DFT results

formula, symmetry, case, expt., method, remark, result
Nb4PdAg, Cmmm, -, -, r²SCAN, -, theoretical band gap 0.00 eV
zinc-blende AlP, F-43m, +1% biaxial strain in the (110) plane, -, r²SCAN, -, atomic volume 20.8 Å³/atom
Ca4ZnO5, I4, +1.8% shear strain between [001] and [110], -, GGA-PBEsol, without LO-TO splitting, maximum zone-center phonon frequency (no LO-TO splitting) 440 1/cm
Ti2V, P-3m1, -, -, LDA, -, theoretical band gap 0.00 eV
TiIrRuGe, I-4m2, -, -, RPA@r2SCAN, -, formation energy per atom -0.63 eV/atom
Ti2ZnSn, P4/mmm, -, -, r²SCAN, -, atomic volume 17.2 Å³/atom
Ba2ZrMnO6, Fm-3m, -, -, r²SCAN, not the ground state, atomic volume 13.2 Å³/atom
ordered GaP0.25As0.25Sb0.5, Amm2, -, -, GGA-PBEsol, -, θ_D from elastic constants 296.8 K
ordered Ba0.5Sr0.5CoGaSn2, Amm2, -, -, GGA-PBEsol, -, atomic volume 22.6 Å³/atom
Sc2HfIr2, P-3m1, -, -, BLYP, -, formation energy per atom -1.05 eV/atom
ordered BeSn0.5Ge0.5P2, I-4, -, -, r²SCAN, -, formation energy per atom -0.30 eV/atom
Na2InAsIBr5, P1, -, -, PET-MAD-S 1.6 (machine-learned potential), -, formation energy per atom -1.10 eV/atom
Zr5Ni3, P4/mmm, on the lattice of Ti5Ni3, -, HSEsol+SOC, -, theoretical band gap 0.00 eV
LaBiRuAlO6, R3, at 3 GPa, -, PBEsol+DMFT, -, long-time d-shell moment in the paramagnet (maximum over sites) 0.890 μB; largest instantaneous d-shell magnetic moment 1.364 μB
rock-salt ZnTe, Fm-3m, -, ZnTe (F-43m): volume 28.22 Å³/atom (diffraction), HSE, -, atomic volume 23.6 Å³/atom
Mg2GaGe, Amm2, -, -, r²SCAN, -, intrinsic resistivity at 300 K 11.5 μΩ cm
BaHg2, Imma, -, -, GGA-PBEsol, -, wavenumber of the lowest-lying optical phonon at the Brillouin zone centre (negative if imaginary) 32.90 1/cm
CaFe2O4-type SrSc2O4, -, -, -, GGA-PBEsol, -, static k value 19.9
Sb2O2S, P21/m, -, -, r2SCAN+D4, -, formation energy per atom -0.97 eV/atom
B2NP, P-4m2, -, -, HSE, -, lattice parameter a 2.885 Å; lattice constant c 4.126 Å; ρ 3.222 g/cm^3; avg. NN distance r_NN 1.727 Å; distance from phosphorus to the closest atom in its first coordination shell 1.883 Å; distance from P to its farthest first-shell neighbor 1.883 Å
ordered Ga0.75Al0.25As0.25Sb0.25P0.5, Pmm2, -, -, HSE, -, maximum zone-centre vibrational frequency of the computational cell 406.7 1/cm; mixing energy relative to Ga3AlAsSb3 and Ga3AlAsP3 in the Pmm2 structure 30.20 meV per atom
hexagonal MoP, -, -, volume 14.35 Å³/atom (diffraction), PET-OMat-S (machine-learned potential), -, atomic volume 14.5 Å³/atom
Na2Rh, Fm-3m, -, -, r²SCAN, -, DOS near E_F (about ±0.2 eV) 1.924 states/eV per atom; mean carrier speed at the Fermi energy 1.051 10⁵ m/s; near-E_F spin polarization -88.67 %; largest on-site spin moment 0.862 μB
MgTi4SnC2, P-6m2, -, -, GGA-PBEsol, -, DOS near E_F (about ±0.2 eV) 0.517 states/eV per atom; VRH shear modulus G 72.72 GPa; modulus of elasticity (Hill average) 181.6 GPa; elastic constant C11 264.3 GPa; elastic constant C12 76.37 GPa; elastic constant C13 47.80 GPa
ordered Hg0.2Zn0.8S0.8Te0.2, R3m, -, -, LDA, doubtful: it includes the strain energy of another functional's geometry, formation energy per atom -0.59 eV/atom
CsRbSbF5, Amm2, -, -, r2SCAN+SOC, -, theoretical band gap 5.28 eV
ε-Ag3Sn, -, -2% biaxial strain in the (001) plane, unstrained Ag3Sn (Pmmn): volume 18.49 Å³/atom (diffraction), r²SCAN, -, atomic volume 18.6 Å³/atom
V3S2Se3Te, Cm, -, -, rVV10, -, DOS near E_F (about ±0.2 eV) 0.477 states/eV per atom; near-E_F spin polarization -58.96 %; largest on-site spin moment 0.791 μB
hexagonal close-packed Pb, -, -, volume 29.31 Å³/atom (diffraction), HSE, -, atomic volume 30.6 Å³/atom
HfNiP, P63/mmc, -, -, SCAN, -, formation energy per atom -1.15 eV/atom
Ba2LaBiO6, C2/m, "-4.5% uniaxial strain along [010], other dimensions held", "unstrained Ba2LaBiO6 (monoclinic double perovskite, C2/m): optical gap 1.77 eV (powder, diffuse reflectance)", HSE, -, theoretical band gap 3.76 eV
L12 ZnPt3, Pm-3m, -, volume 14.75 Å³/atom (diffraction), MACE-MPA-0 (machine-learned potential), -, atomic volume 15.1 Å³/atom